{"formula": "orthorhombic Hf2ZrRh6Ga3", "sg": "Immm, No. 71", "xc": "PET-MAD-S 1.6 (machine-learned potential)", "bulk modulus [GPa]": 183}
{"formula": "tetragonal In2SbTe", "sg": "P4/mmm, No. 123", "xc": "HSE06", "bulk modulus [GPa]": 52}
{"formula": "monoclinic AgHgPS4", "sg": "Pc, No. 7", "xc": "PBEsol", "calculated electronic band gap [eV]": 1.4, "lab value": "band gap = 2.63 eV (optical band gap)"}
{"formula": "TiN", "xc": "PBEsol", "crystal density [g/cm3]": 5.523, "average nearest-neighbour interatomic distance [angstrom]": 2.103, "a-axis lattice constant [angstrom]": 4.206, "mean distance between the titanium site and the 6 closest atoms [angstrom]": 2.103, "lab value": "density = 5.43 g/cm³ (face-centred cubic), a = 4.235 Å (NaCl type)"}
{"formula": "rhombohedral Au2In2BiSb", "sg": "R3m, No. 160", "xc": "SevenNet-l3i5 (machine-learned potential)", "min. optical phonon freq. at Γ (imag. as negative) [1/cm]": 22.30}
{"formula": "LiAlTe2", "sg": "I-42d", "xc": "PBEsol", "enthalpy of formation [eV atom⁻¹]": -0.7}
{"formula": "monoclinic SrGeP2O8", "sg": "C2/m, No. 12", "case": "+1% [010] uniaxial strain", "xc": "RS-DDH", "calculated electronic band gap [eV]": 8.1}
{"formula": "tetragonal Mo2Ge3", "sg": "I4/mmm, No. 139", "xc": "HSE06", "atomic volume [Å³ per atom]": 15}
{"formula": "monoclinic Fe2Ni", "sg": "C2/m, No. 12", "xc": "r²SCAN", "magnetic moment [μB per atom]": 2.2}
{"formula": "Be2SrAs2", "sg": "P-3m1", "xc": "r²SCAN", "remark": "doubtful: two programs disagree under PBEsol", "c-axis lattice parameter [angstrom]": 7.101}
{"formula": "cubic Ba2CdH6", "sg": "Fm-3m, No. 225", "xc": "PET-OMAD-S+D3(BJ) (machine-learned potential)", "Hill shear modulus [GPa]": 25.79, "Hill Young's modulus EH [GPa]": 63.87, "elastic stiffness constant C11 [GPa]": 69.94, "elastic stiffness constant C12 [GPa]": 26.08, "elastic stiffness constant C44 [GPa]": 28.73, "Poisson's ratio (Hill)": 0.238}
{"formula": "orthorhombic Zr3B4", "sg": "Immm, No. 71", "xc": "r²SCAN", "electron-phonon resistivity at 300 K [μΩ-cm]": 21}